First-principles data

Crystal; Space group; System; Theory; Remark; Result; observed
rock salt NTi; -; -; RPBE; -; "near-Fermi-level density of states (DOS, window half-width ≈ 0.2 eV) 0.439 states/eV per atom; mean Fermi velocity ⟨v_F⟩ 6.848 10⁵ m/s; modulus of rigidity (Hill average) 176.1 GPa; aggregate Young's modulus Y (VRH) 431.5 GPa; C11 538.1 GPa; C12 123.3 GPa"; shear modulus = 173 GPa (Brillouin scattering), Young's modulus = 440 GPa, C11 = 625 GPa (cubic), C12 = 165 GPa (cubic)
O8RuV3; Cmmm; -0.5% uniaxial strain along [001]; DFT-PBE; doubtful; "near-Fermi-level density of states (DOS, window half-width ≈ 0.4 eV) 0.542 states/eV per atom; spin polarization around the Fermi energy 48.26 %; max. atomic spin moment m_s 0.608 Bohr magnetons; strain energy per atom 0.191 meV per atom; uniaxial tensile stress (negative in compression) -1.072 GPa"; -
La2PbHfO6; R-3; -; DFT-PBE; -; V/N 16.6 Å3/atom; -
K2PdC2; P-3m1; -2.25% biaxial strain in the (10-10) plane; DFT-PBEsol; -; "c lattice constant 5.112 Å; volumetric mass density 3.010 g cm⁻³; average distance from each atom to its closest neighbor 2.069 Å; shortest C nearest-neighbour distance 1.263 Å; longest C bond length in the first coordination shell 1.263 Å"; unstrained K2PdC2 (P-3m1): c = 5.294 Å (4 K, neutron powder diffraction)
GeIrNi3Si3; Pm; +1.5% biaxial strain in the (001) plane; PET-MAD-S 1.6 (machine-learned potential); -; V/N 13.1 Å3/atom; -
Cd2O7V2; C2/m; -; DFT-PBE; -; m_e* 1.47 m₀; -
HgZnSSe; Pmm2; -; DFT-r2SCAN; -; heat of formation -0.56 eV/atom; -
SiS2; P6222; -; DFT-PBEsol; -; m_e* 0.31 m₀; -
GaInNSb; Pmm2; -; DFT (LDA); without LO-TO splitting; highest phonon wavenumber at q = 0 (without LO–TO splitting) 552 cm-1; -
cubic perovskite LaScO3; Pm-3m; -; rev-vdW-DF2; -; E − E(P2/m) -18.85 meV per atom; -
alpha-quartz O2Si; P3121; +1.5% biaxial strain in the (0001) plane; PBE+D3(BJ); -; V/N 12.4 Å3/atom; unstrained O2Si (P3221): volume = 12.57 Å³/atom (diffraction)
Br3CsV; P63/mmc; +4.5% biaxial strain in the (10-10) plane; DFT-r2SCAN; not the ground state; lowest ω_opt(Γ) (< 0 if imaginary) 14.61 cm-1; -
PbBi2Te4; I-4m2; -; PET-OMat-S (machine-learned potential); -; lowest ω_opt(Γ) (< 0 if imaginary) -78.26 cm-1; -
AgAlCu2; Imm2; -; EAM (force field); -; lowest ω_opt(Γ) (< 0 if imaginary) 67.35 cm-1; -
BaZrS3; P63/mmc; -; r2SCAN+SOC; doubtful: the gap is so narrow that the bands may be inverted; m_e* 0.17 m₀; -
Ta2Mo4Co7; R3m; -; MACE-MPA-0 (machine-learned potential); -; lowest ω_opt(Γ) (< 0 if imaginary) 65.86 cm-1; -
AlLaO6Sc2; P-3m1; -; SevenNet-0 (machine-learned potential); without LO-TO splitting; highest phonon wavenumber at q = 0 (without LO–TO splitting) 637 cm-1; -
Ge7Si6Sn; C2; +1% biaxial strain in the (100) plane, other dimensions held; PET-OMAD-S (machine-learned potential); -; "strain energy per atom 2.240 meV per atom; mean biaxial stress (tension positive) 1.592 GPa"; -
Ba2TiSnO6; Fm-3m; -; DFT (LDA); -; V/N 13.0 Å3/atom; -
Cu2MgSe2; P-4m2; +1% uniaxial strain along [100]; rSCAN; -; "strain energy per atom 0.415 meV per atom; uniaxial tensile stress (negative in compression) 0.592 GPa"; -
MnSe; P63/mmc; +1.5% biaxial strain in the (10-10) plane; DFT-PBEsol; -; lowest ω_opt(Γ) (< 0 if imaginary) 88.69 cm-1; -
In6SSe4Te; Cm; -; SevenNet-l3i5+D3(BJ) (machine-learned potential); without LO-TO splitting; highest phonon wavenumber at q = 0 (without LO–TO splitting) 243 cm-1; -
AgGa6Ir; P-6m2; at 4 GPa; DFT-PBEsol; -; V/N 16.5 Å3/atom; -
L12 InLa3; Pm-3m; +2% biaxial strain in the (110) plane; MACE-MPA-0 (machine-learned potential); without LO-TO splitting; highest phonon wavenumber at q = 0 (without LO–TO splitting) 89 cm-1; -
AgCuSi4Zr2; P-4m2; +1% uniaxial strain along [110]; rSCAN; -; near-Fermi-level density of states (DOS, window half-width ≈ 0.2 eV) 0.384 states/eV per atom; -
Sc2InN3; Immm; -2.4% uniaxial strain along [100]; DFT-PBE; without LO-TO splitting; highest phonon wavenumber at q = 0 (without LO–TO splitting) 554 cm-1; -
InLi2Mg; Fm-3m; -; DFT (LDA); -; "near-Fermi-level density of states (DOS, window half-width ≈ 0.2 eV) 0.290 states/eV per atom; mean Fermi velocity ⟨v_F⟩ 10.04 10⁵ m/s"; -
Hf5Si8Ta3; Pmm2; -; PET-OMat-S (machine-learned potential); -; V/N 17.1 Å3/atom; -
MnNi2Pt; C2/m; -; DFT-PBE; -; heat of formation -0.10 eV/atom; -
In4Pd3; I4/mmm; -; PET-OMat-S (machine-learned potential); doubtful: it relaxed to a cell whose proportions differ from the given one's by over 8%; heat of formation -0.40 eV/atom; -
AlFe2O6Sc; R3; -; r2SCAN0; -; "calculated minimum direct energy gap 5.207 eV; max. atomic spin moment m_s 4.218 Bohr magnetons"; -
GaN3Sc2; P63/mmc; -; DFT-r2SCAN; -; V/N 12.7 Å3/atom; -